DFT results

HfO2 [Pca21], Si on Hf's site next to Ta on Hf's site; DFT (r2SCAN) (remark: some electrons of Si_Hf–Ta_Hf(-4) may be the host's own; the host may rearrange around Si_Hf–Ta_Hf(-4)); pairing energy for Si(Hf)′′ + Ta(Hf)′′ ⇌ (Si(Hf)-Ta(Hf))′′′′ (positive if bound): -0.07 eV
monoclinic vanadium sesquioxide; r²SCAN+U; volume: 10.1 Å³ per atom; vs expt.: volume = 10.01 Å³/atom (diffraction)
α-alumina [R-3c, rhombohedral], vacancy–Ga defect pair (Va(O)–Ga(Al)); hybrid DFT (HSE06); metastable E(2+/1+) - E_VBM: 3.25 eV; metastable E_CBM - E(2+/1+): 4.85 eV; metastable E(1+/0) - E_VBM: 3.20 eV; metastable E_CBM - E(1+/0): 4.90 eV
trigonal SrZn₂Sb₂ [P-3m1, trigonal], Zn-on-Sb antisite (Zn(Sb)); r²SCAN+rVV10 with HSE06 band edges; number of unpaired electrons in the +1 charge state: 0.00; number of unpaired electrons in the 0 charge state: 1
tetragonal Ti₂Pt₂AlSb (112) surface [I-42d, tetragonal], terminated by 2 Ti, with Pt beneath, from the bulk band edges; hybrid DFT (HSE06); CBM depth below vacuum: 2.71 eV
downeyite (selenium dioxide), (110) face, terminated by half a layer of O, with Se beneath, from the bulk band edges; hybrid DFT (HSE06); CBM depth below vacuum: 3.33 eV
Ag₀.₇₄₆Pt₀.₂₅₄ [Fm-3m, cubic], random alloy; DFT (r2SCAN); E_form: -0.02 eV per atom
LuV₀.₂₅Fe₀.₇₅O₃ [Pnma, orthorhombic], random alloy; r²SCAN+U; mixing enthalpy: 1.6 meV per atom; regular-solution coefficient of the mixing energy: 0.043 eV per shared site; spin magnetisation per atom: 0.00 μB/atom; density: 8.41 g/cc; excess volume over the linear Vegard interpolation between end members: 0.0 %
beta-NaFeO2-type lithium indium diselenide, vacant Se site (Va(Se)), 4a site at (0.08, 0.63, 0.38); r²SCAN+rVV10 with HSE06 band edges; number of unpaired electrons in the +2 charge state: 0.00; number of unpaired electrons in the 0 charge state: 0.00; number of unpaired electrons in the -1 charge state: 1; number of unpaired electrons in the -2 charge state: 0.00
triclinic Hg₃Bi₄Sb₂ (011) surface [P-1, triclinic], terminated by half a layer of Hg, with Bi₂Sb, pattern: 2 of 2 that end so beneath; r²SCAN+rVV10; work function φ: 4.22 eV
Ca3ZnO4 [P4/mmm], (112) surface, ending in CaO over CaZnO2, from the bulk band edges; DFT (r2SCAN); CBM depth below vacuum: 1.09 eV
spurrite (Ca₅Si₂O₈(CO₃)), Al substituting for Si (Al(Si)), at (0.44, 0.22, 0.37) on a 4e lattice site; r²SCAN with HSE06 band edges (remark: further charges may be stable); luminescence band width at room temperature for capture of an electron by the defect with charge 0: 0.74 eV
HfCuGe2 [P4/nmm], (100) surface, ending in HfCuGe2 over HfCuGe2; DFT (r2SCAN); Δz of surface Hf (positive away from the slab center): -0.17 Å; Δz of surface Cu (positive away from the slab center): -0.10 Å; Δz of surface Ge (positive away from the slab center): 0.08 Å
monoclinic zirconia [P2₁/c, monoclinic], Ta–C defect pair (Ta(Zr)–C(O)); hybrid DFT (HSE06) (remark: the host may rearrange around C_O(+4)); pairing energy for C(O)•••• + Ta(Zr)• ⇌ (C(O)-Ta(Zr))••••• (positive if bound): -0.12 eV
ThTe2I2 [C2/m], (110) surface, ending in I over Te, from the bulk band edges; hybrid DFT (HSE06); CBM depth below vacuum: 4.86 eV
β-SnS [Cmcm], (010) surface, ending in Sn over S; r²SCAN+rVV10; work of cleavage: 32.5 meV/Å²; half the trace of the surface stress tensor (tensile positive): 0.0 N/m
rhombohedral Co₂ScSnO₆ (11-20) surface [R3, rhombohedral], O-terminated, with 2 O beneath, from the bulk band edges; r²SCAN+U; valence band maximum below the vacuum level: 6.79 eV
rhombohedral Sm₂Co₅Ga₂ (10-11) surface [R-3m, rhombohedral], Co-terminated, with Sm beneath and, on the other side, Sm-terminated, with Co beneath; DFT (r2SCAN); γ_avg: 1.59 J m⁻²; mean direction-averaged surface stress (tensile positive): 1.2 N/m
hexagonal MoSeS (molybdenum sulfide selenide) [P-6m2, hexagonal], S-on-Se antisite (S(Se)), growth conditions giving the lowest defect formation energy; r²SCAN+rVV10 with HSE06 band edges; formation energy (EF = Eg/2): -0.06 eV
UFeSi [Pnma]; DFT (r2SCAN); E_form: -0.36 eV per atom
AuAsO4 [C2/c], (021) surface, ending in O over half a plane of Au and As, from the bulk band edges; hybrid DFT (HSE06); valence band maximum below the vacuum level: 9.09 eV
HfSTe [P-3m1, trigonal], random alloy; hybrid DFT (HSE06); lowest direct bandgap Eg^dir at the computed k-points: 1.64 eV
monoclinic MgZn₂(AsO₄)₂ [P2₁/c, monoclinic], F substituting for O (F(O)), lattice site 4e (0.28, 0.64, 0.46), growth environment where the defect forms most readily; r²SCAN with HSE06 band edges; formation energy (EF = Eg/2): 0.84 eV
half-Heusler ScPtBi (100) surface, terminated by half a layer of Pt, with ScBi beneath; DFT (r2SCAN); work function φ: 3.92 eV